Calculated properties

* Ge2LuMn2Ru2ScSi2 [P2], 2 + 2 superlattice: optPBE-vdW mean density of states in a window of roughly ±0.4 eV centred on E_F 0.505 states/eV per atom, spin polarisation of the electronic states near the Fermi level -3.59 %, maximum site-projected spin moment 2.681 Bohr magnetons
* MgCdTe2 [P4/mmm], 1 + 1 superlattice: r2SCAN-L reflectance at 589 nm 35.47 %, 589 nm refractive index 3.883, extinction coefficient κ (λ = 589 nm) 0.477, 193 nm refractive index 1.455, extinction coefficient κ (λ = 193 nm) 2.315
* Zn2Sn2Ge2P2BiAs [P1], 1 + 1 superlattice: HSE V/N 23.4 Å³ per atom
* AgGaSSe [Pmm2], 1 + 1 superlattice: B3LYP theoretical energy gap 1.41 eV; vs experiment: AgGaSSe (alloy, I-42d): band gap 2.33 eV (nanostructure, UV-vis absorption edge extrapolation)
* Mn2Ni2Pt [P4/n], 2 + 2 superlattice: GGA-PBEsol reflectance at 589 nm 74.45 %, 589 nm refractive index 2.752, extinction coefficient κ (λ = 589 nm) 5.385, 193 nm refractive index 1.105, extinction coefficient κ (λ = 193 nm) 2.006
* Sc4RuAg2Ga [R-3m]: SevenNet-0 (machine-learned potential) VRH shear modulus G 16.27 GPa, Young's modulus E in the Hill approximation 45.69 GPa, C11 106.7 GPa, C12 67.03 GPa, C13 60.69 GPa, C33 125.9 GPa
* La2N4VW [P4/mmm], 1 + 1 superlattice: r²SCAN mean density of states in a window of roughly ±0.4 eV centred on E_F 0.346 states/eV per atom
* Ag2AsBaSb [P4/mmm], 2 + 2 superlattice: r²SCAN density ρ 7.102 g/cm3, average nearest-neighbour interatomic distance 2.889 angstrom, cell parameter a 4.651 angstrom, lattice parameter c 11.88 angstrom, average distance from Sb to its 5 nearest neighbors 2.894 angstrom, average distance from As to its 5 nearest neighbors 2.715 angstrom
* TiCo2CuAlGa [Pmm2], 1 + 1 superlattice: r²SCAN E_form -0.30 eV atom⁻¹
* NbSeTe, sheet: r2SCAN+D3(BJ) cell parameter a 3.580 angstrom, average nearest-neighbour interatomic distance 2.666 angstrom, geometric thickness (center to center of the outermost atoms) 3.471 angstrom
* ordered NaSrZn0.5Hg0.5Bi [P-4m2], 3 + 3 superlattice: r²SCAN CBM effective mass 0.21 m_e
* HNbS2, atomically thin sheet: r2SCAN+rVV10 theoretical energy gap 2.65 eV